Computed values

CsRbCu2SSe (Amm2) / HSE06 / computed band gap: 2.66 eV
triclinic SrCaIrAuIn$_4$ (P1, triclinic) / vdW-DF-C09 / electronic density of states near the Fermi level (within about 0.4 eV): 0.467 states/eV per atom
monoclinic ordered In$_{0.8}$Al$_{0.2}$P$_{0.6}$Sb$_{0.2}$As$_{0.2}$ (Cc, monoclinic), P1 ordered phase, 100% dissimilar pairs / PET-MAD-S 1.6 (machine-learned potential) / Hill shear modulus: 29.14 GPa / VRH-averaged elastic modulus E: 75.24 GPa / highest phonon frequency at q = 0 for the cell used in the calculation: 360.9 cm-1 / total-energy difference E − E(ordered Cm): 2.119 meV atom⁻¹ / Hill-averaged Poisson ratio: 0.291 / empirically predicted hardness H$_V$: 4.401 GPa
rhombohedral HgSiCl$_6$ (R$\bar{3}$, rhombohedral) / HSE06 / computed lowest direct band-gap energy E$_{dir}$: 2.962 eV
tetragonal AlTaNi$_2$ (P4/mmm, tetragonal) / HSE06 (remark: without LO-TO splitting) / highest Γ-point phonon frequency: 313 cm-1
tetragonal WGe$_2$ (I4/mmm, tetragonal) / optB88-vdW / cell volume per atom: 15.9 Å^3/atom
B2 NiMn, uniaxial strain ε = -1% along [001] / WC / electronic density of states near the Fermi level (within about 0.2 eV): 0.798 states/eV per atom / Fermi-surface average of v$_F$: 3.226 10⁵ m/s / degree of spin polarisation around E$_F$: -62.52 % / maximum spin magnetic moment on a single atom: 3.327 μB
monoclinic HfTaTeSSe$_2$ (Pm, monoclinic), (001) biaxial strain, ε = +1.2% / r²SCAN+rVV10 / cell length a: 6.362 Å / b: 3.663 Å / c: 25.17 Å / mass per unit volume: 7.667 g/cm^3 / ⟨d$_{NN}$⟩: 2.613 Å / shortest Ta–neighbor distance in the first coordination shell: 2.503 Å
TaNb2Co2Al7 (Cm), -0.75% uniaxial strain along [010] / rMS-RPBEl / electronic density of states near the Fermi level (within about 0.4 eV): 0.628 states/eV per atom
tetragonal Ti$_5$Mo$_4$Ni (P4/mmm, tetragonal) / r2SCAN / cell volume per atom: 15.3 Å^3/atom
hexagonal Sc$_3$Hf$_3$MnTeSe (P$\bar{6}$, hexagonal), FM / BEEF-vdW / magnetization M: 0.13 Bohr magnetons per atom
tetragonal NaBaAgSnS$_4$ (I$\bar{4}$, tetragonal) / r2SCAN / C$_{33}$: 48.21 GPa / C$_{44}$: 15.31 GPa / Hill-averaged Poisson ratio: 0.342 / v$_L$ (polycrystal): 3.790 km s⁻¹ / polycrystalline shear wave velocity: 1.858 km s⁻¹ / Θ$_D$ (elastic): 209.9 K
monoclinic Mg$_2$Au$_3$Ag$_4$ (C2/m, monoclinic), at a pressure of 5 GPa / r2SCAN / electronic density of states near the Fermi level (within about 0.2 eV): 0.225 states/eV per atom
tetragonal Sn$_3$Bi (I$\bar{4}$2d, tetragonal) / SevenNet-0 (machine-learned potential) / cell volume per atom: 30.2 Å^3/atom
tetragonal Hf$_8$NiPd (P4/mmm, tetragonal), uniaxial strain ε = -2% along [110] / PBEsol / electronic density of states near the Fermi level (within about 0.2 eV): 1.018 states/eV per atom / strain energy per atom: 2.970 meV atom⁻¹ / longitudinal stress in uniaxial tension (+) or compression (−): -2.242 GPa
rutile VO$_2$ (P4$_2$/mnm, tetragonal), uniaxial strain ε = -1.2% along [110] / vdW-DF-cx / magnetization M: 0.33 Bohr magnetons per atom
monoclinic Sr$_2$Bi$_2$O$_2$Se$_3$ (C2/m, monoclinic) / HSE06 / cell length a: 13.60 Å / b: 4.093 Å / c: 9.623 Å / mass per unit volume: 6.413 g/cm^3 / ⟨d$_{NN}$⟩: 2.444 Å / ∠(a, c) of the conventional cell: 123.5 °
hexagonal LuF$_3$ (P6$_3$/m, hexagonal) / HSE06 / computed band gap: 10.40 eV
orthorhombic RuCo$_2$CuNiAl$_5$ (Amm2, orthorhombic) / PBEsol / electronic density of states near the Fermi level (within about 0.2 eV): 0.405 states/eV per atom
monoclinic C$_8$H$_4$N$_2$S$_2$ (P2$_1$/c, monoclinic), at a pressure of 1.5 GPa / vdW-DF-cx / computed lowest direct band-gap energy E$_{dir}$: 2.859 eV
SrCa3Mg4 (P4/mmm) / mBEEF / cell volume per atom: 32.7 Å^3/atom
orthorhombic ordered NbCoGe$_{0.5}$Si$_{0.5}$ (Pmc2$_1$, orthorhombic), at a pressure of 12 GPa / r2SCAN / electronic density of states near the Fermi level (within about 0.4 eV): 0.462 states/eV per atom
monoclinic SnPd$_2$SeS$_2$ (C2/m, monoclinic) / PET-OMat-S (machine-learned potential) / lowest optical-branch frequency at the BZ center (negative for an imaginary mode): 55.96 cm-1
orthorhombic PbMgS$_2$ (Pmmn, orthorhombic) / r2SCAN / E$_{form}$: -1.07 eV atom⁻¹
orthorhombic TaFeIrNi (Pmmm, orthorhombic) / r2SCAN / electronic density of states near the Fermi level (within about 0.2 eV): 0.387 states/eV per atom / Fermi-surface average of v$_F$: 4.041 10⁵ m/s / degree of spin polarisation around E$_F$: -63.69 % / maximum spin magnetic moment on a single atom: 2.356 μB / orbital part of the moment on the most strongly magnetic element: 0.084 μB
MnNi3Ga2 (P-3m1), spins parallel / AM05 / electronic density of states near the Fermi level (within about 0.4 eV): 0.621 states/eV per atom / degree of spin polarisation around E$_F$: -22.83 % / maximum spin magnetic moment on a single atom: 3.230 μB
fcc Ar (Fm-3m), at 4.5 GPa / r²SCAN+D3(BJ) / computed lowest direct band-gap energy E$_{dir}$: 10.24 eV [measured: Ar (Fm-3m) at ambient pressure: band gap 14.2 eV (exciton series limit in absorption and reflection)]
cubic MgNbFe$_2$ (Fm$\bar{3}$m, cubic) / r2SCAN / electronic density of states near the Fermi level (within about 0.2 eV): 1.214 states/eV per atom / Fermi-surface average of v$_F$: 2.004 10⁵ m/s / degree of spin polarisation around E$_F$: -41.99 % / maximum spin magnetic moment on a single atom: 2.899 μB
cubic Na$_9$PTe$_3$ (Pm$\bar{3}$m, cubic) / PBEsol+D3(BJ) / CBM effective mass: 0.20 mₑ
orthorhombic BaCaHgAs$_2$ (Cmc2$_1$, orthorhombic) / BLYP / harmonic mean of the directional hole effective masses: 0.152 mₑ
FePtCuNi2 (Pm), Pm order with 43% unlike pairs / PBEsol / E$_{form}$: 0.04 eV atom⁻¹
bcc Y, at a pressure of 2 GPa / rVV10 / electronic density of states near the Fermi level (within about 0.2 eV): 2.514 states/eV per atom / Fermi-surface average of v$_F$: 2.749 10⁵ m/s